Simulation summary

| Compound | Symmetry | Method | Remark | Formation enthalpy [eV atom⁻¹] | experiment |
|---|---|---|---|---|---|
| tetragonal Ta3SbO10 | P4mm, #99 | TPSS | doubtful: it includes the strain energy of another functional's geometry | -2.3 | - |
| CuSbS2 | P3m1 | r2SCAN meta-GGA | doubtful: it includes the strain energy of another functional's geometry | -0.1 | CuSbS2 (Pnma): formation enthalpy = -127 kJ/mol (at 298 K, by electromotive force measurements) |
| orthorhombic ZnHgCdSe3 | Imm2, #44 | PET-OMAD-S (machine-learned potential) | - | -0.5 | - |
| monoclinic Rh3Fe2Dy8B12 | C2/m, #12 | GGA-PBE | - | -0.4 | - |
| monoclinic Zn2HgMgO4 | Cm, #8 | GGA-PBEsol | - | -1.4 | - |
| cubic WNaK2F6 | Fm-3m, #225 | GGA-PBE | - | -2.3 | - |
| tetragonal NiCoFe | I4mm, #107 | SevenNet-l3i5 (machine-learned potential) | doubtful: it relaxed to a cell whose proportions differ from the given one's by over 8% | 0.0 | - |
| L21 SnFeCo2 | - | DFT-LDA | doubtful: it includes the strain energy of another functional's geometry | 0.0 | - |
| Lu2Pd2Si | P4/mbm | r2SCAN meta-GGA | - | -0.8 | - |
| ZrWO5 | Pm | r2SCAN meta-GGA | doubtful | -2.8 | - |
| cubic Ti2BiKO6 | Fm-3m, #225 | DFT-LDA | - | -2.7 | - |
| Sr3CaNb2O9 | P-3m1 | MACE-MPA-0+D3(BJ) (machine-learned potential) | - | -3.1 | - |